GGA-PBEsol gives C1 Cr1 Mo1 N1 (P3m1) (+2% biaxial (0001) strain at constant perpendicular cell length) a calculated band gap of 0.0 eV. GGA-PBEsol predicts that In3 O6 Sc1 (R-3) (+3.6% shear, axes [11-20] and [0001]) has a calculated band gap of 1.9 eV. r2SCAN+rVV10 gives Hf3 S1 Se3 Te2 (Cm) a calculated band gap of 0.2 eV. HSE predicts that Co2 Ni1 Pd1 Ru4 (Amm2) has a calculated band gap of 0.0 eV. HSE06+D3(BJ) gives Pt1 Se3 Te1 Zr1 (Cm) (pressure: 1 GPa) a calculated band gap of 0.0 eV. When unstrained MoAs2 (C2/m) is measured, the band gap is 0 eV (a metal, no gap). HSE predicts that MoAs2 (C2/m) (-2% biaxial strain in the (010) plane) has a calculated band gap of 0.0 eV. HSE predicts that Ca1 Cl4 Sn1 (C2/m) has a calculated band gap of 3.8 eV. AK13 predicts that Mg1 S4 Se2 Zn5 (P3m1) (pressure: 4 GPa) has a calculated band gap of 3.3 eV. OFR2 predicts that Au1 V1 (P4/mmm) (uniaxial strain ε = +1.5% along [001]) has a calculated band gap of 0.0 eV. In the lab, KNi2S2 (I4/mmm) shows a band gap of 0 eV (a metal, no gap). vdW-DF-cx predicts that KNi2S2 (I4/mmm) has a calculated band gap of 0.0 eV. optB88-vdW gives Hf2 O8 Si1 Ti1 (P2/m) (pressure: 6 GPa) a calculated band gap of 2.1 eV. HSE gives Cd2 O8 Zr3 (C2/m) a calculated band gap of 4.8 eV. In the lab, SnO (P4/nmm) shows a band gap of 0.7 eV (indirect, optical absorption). DD-r2SCANH gives SnO (P63mc) a calculated band gap of 2.0 eV. HSE06@PBE predicts that Cl1 I1 Sn1 (Pnma) has a calculated band gap of 3.1 eV. HSE06+D3(BJ) predicts that hexagonal ditungsten trinitride (uniaxial strain ε = +2.4% along [0001]) has a calculated band gap of 0.0 eV. r²SCAN predicts that Li2 Se1 Ta2 Te3 (P3m1) (pressure: 4 GPa) has a calculated band gap of 0.7 eV. LDA gives Al4 Ni7 Y1 (Pm) a calculated band gap of 0.0 eV. GGA-PBEsol gives Al1 Ni12 P3 (P4/mmm) (-1.6% (100) biaxial strain) a calculated band gap of 0.0 eV. LDA gives O9 Sr3 Ta2 Ti1 (P-3m1) (uniaxial strain ε = -0.8% along [11-20]) a calculated band gap of 0.0 eV. HSE gives LaCuF6 (R-3m) a calculated band gap of 3.2 eV. HSE06+D3(BJ) predicts that Mo1 S6 Ti1 V1 (P3m1) has a calculated band gap of 0.0 eV. optB86b-vdW predicts that Ag1 Sc1 Se2 (P3m1) has a calculated band gap of 1.1 eV. MS-B86bl gives Ir2 Si1 (P-62m) a calculated band gap of 0.0 eV. r2SCAN+SOC predicts that Br6 Cd1 Cr1 K1 (P312) has a calculated band gap of 2.3 eV. In experiments on unstrained UAl3 (Pm-3m), the band gap is 0 eV (a metal, no gap). HSE predicts that uranium trialuminide (Pm-3m) (uniaxial strain ε = +1.5% along [001]) (remark: not the ground state) has a calculated band gap of 0.0 eV. LC-ωPBE gives Al3 B1 N6 Sc2 (R3) (+2% (0001) biaxial strain) a calculated band gap of 9.4 eV. PBEsol+DMFT gives Hf2ZrTiN4 (Pmmm) a calculated band gap of 0.0 eV. HSE06+D3(BJ) predicts that O11 Sc2 Si4 (P-1) (uniaxial strain ε = -0.8% along [100]) has a calculated band gap of 6.0 eV. mBJ predicts that potassium tetrafluoromanganate(II) (Fmmm) has a calculated band gap of 5.4 eV. PBEsol+DMFT predicts that Ge1 Ni1 Zr1 (Pnma) (uniaxial strain ε = -1% along [010]) has a calculated band gap of 0.0 eV. HSE gives Ca3 Ga2 O6 (I4/mmm) a calculated band gap of 3.3 eV. HSE gives Hf7 O16 Pb2 (R-3) a calculated band gap of 4.5 eV.